According to PBEsol, BaOs2O6 in P-31m (remark: without LO-TO splitting) has an ω_max(Γ) of 662 cm^-1.
According to PBEsol, Ba2Au in P-3m1 (+4.5% shear strain between [11-20] and [0001]) (remark: without LO-TO splitting) has an ω_max(Γ) of 90 cm^-1.
At the GFN1-xTB (tight binding) level, rhombohedral Bi2Te3 in R-3m (+3% uniaxial strain along [11-20]) (remark: without LO-TO splitting) shows an ω_max(Γ) of 173 cm^-1. In experiments on unstrained Bi2Te3 (rhombohedral tetradymite-type, R-3m), the highest zone-centre phonon is 138.7 cm⁻¹ (single crystal, 15 K, polarized Raman).
At the PET-OMAD-S (machine-learned potential) level, chalcopyrite AuInS2 (remark: without LO-TO splitting) shows an ω_max(Γ) of 296 cm^-1.
According to r2SCAN, monoclinic K6Cu2IBr3 in C2, monoclinic (in the K6Au2IBr3 lattice) (remark: without LO-TO splitting) has an ω_max(Γ) of 138 cm^-1.
According to rev-vdW-DF2, gamma-InSe (at 4.5 GPa) (remark: without LO-TO splitting) has an ω_max(Γ) of 237 cm^-1. Experimentally, InSe (γ (3R), R3m) at ambient pressure has a highest zone-centre phonon of 225 cm⁻¹ (single crystal, A1 nonpolar mode, Raman scattering).
According to EAM (force field), cubic TaNi2Al in Fm-3m, cubic ((001)-plane biaxial strain: +1%) (remark: without LO-TO splitting) has an ω_max(Γ) of 279 cm^-1.
According to PBEsol, rhombohedral CsYO2 in R-3m, rhombohedral (remark: without LO-TO splitting) has an ω_max(Γ) of 459 cm^-1.
At the PBEsol level, rhombohedral YAl3O6 in R3, rhombohedral (remark: without LO-TO splitting) shows an ω_max(Γ) of 741 cm^-1.
At the PET-MAD-S 1.6 (machine-learned potential) level, orthorhombic Y2GeSi2 in Immm, orthorhombic (remark: without LO-TO splitting) shows an ω_max(Γ) of 374 cm^-1.
According to r2SCAN, FeCuS in P4/nmm (remark: without LO-TO splitting) has an ω_max(Γ) of 407 cm^-1.
At the PBEsol level, trigonal ZrV5O3 in P31m, trigonal (remark: without LO-TO splitting) shows an ω_max(Γ) of 570 cm^-1.
According to r2SCAN, tetragonal CrRh4 in I4/mmm, tetragonal (remark: without LO-TO splitting) has an ω_max(Γ) of 275 cm^-1.
At the PBEsol level, orthorhombic Sc2InGaN4 in Cmmm, orthorhombic (remark: without LO-TO splitting) shows an ω_max(Γ) of 627 cm^-1.
At the MACE-MPA-0 (machine-learned potential) level, MoPd3Zn2 in P4/mmm (remark: without LO-TO splitting) shows an ω_max(Γ) of 194 cm^-1.
According to CAM-B3LYP, triclinic CsSnGaF6 in P1, triclinic (uniaxially strained by -3.6% along [001], zero transverse strain) (remark: doubtful: this method may have relaxed the cell to another structure than the given one; without LO-TO splitting) has an ω_max(Γ) of 578 cm^-1.
At the PBEsol level, hexagonal AuCoSe2 in P63/mmc, hexagonal (remark: without LO-TO splitting) shows an ω_max(Γ) of 318 cm^-1.
At the HSE06 level, tetragonal Rh3Si in P4/mmm, tetragonal (remark: doubtful; without LO-TO splitting) shows an ω_max(Γ) of 377 cm^-1.
According to PBEsol, Co2NiCu3Sn6 in R-3 (at 8 GPa) (remark: without LO-TO splitting) has an ω_max(Γ) of 287 cm^-1.
According to r2SCAN, orthorhombic YInO3 in Pnma, orthorhombic (at 4.5 GPa) (remark: without LO-TO splitting) has an ω_max(Γ) of 648 cm^-1. As measured, YInO3 (P63cm) at ambient pressure has a highest zone-centre phonon of 611 cm⁻¹ (powder, 295 K, Raman).
According to PBEsol, Li4AgAu3Se4 in C2/m (on the lattice of Li4AgAu3S4) (remark: without LO-TO splitting) has an ω_max(Γ) of 472 cm^-1.
At the rVV10 level, monoclinic Bi2S2Te in C2/m, monoclinic (uniaxial strain ε = +0.75% along [100]) (remark: doubtful: it relaxed to a cell whose proportions differ from the given one's by over 8%; without LO-TO splitting) shows an ω_max(Γ) of 224 cm^-1.
At the r2SCAN level, chalcopyrite AgInSe2 in I-42d, tetragonal ((110) in-plane biaxial strain of +1.5%, no out-of-plane cell relaxation) (remark: without LO-TO splitting) shows an ω_max(Γ) of 198 cm^-1. Experiment gives unstrained AgInSe2 (I-42d) a highest zone-centre phonon of 219 cm⁻¹ (single crystal, polarised far-infrared reflectivity at room temperature).
At the PET-OMat-S (machine-learned potential) level, tetragonal BeAg2TiS4 in I-42m, tetragonal (uniaxial strain ε = -2% along [100]) (remark: without LO-TO splitting) shows an ω_max(Γ) of 471 cm^-1.